Compound	Symmetry	Case	Method	Result	experiment
GaBNSb	Pmm2, no. 25	on the lattice of AlBNSb	PBE	near-Fermi-level density of states (DOS, window half-width ≈ 0.2 eV) 0.349 states/eV per atom; Fermi-surface average of vF 6.452 10⁵ m/s	-
ordered Ga0.25Al0.75N	P-4m2, no. 115	at 15 GPa	HSE06@PBE	calculated energy gap 4.6 eV	Ga0.25Al0.75N (alloy, wurtzite, P63mc): band gap = 5.25 eV (film, 300 K, deep-UV photoluminescence)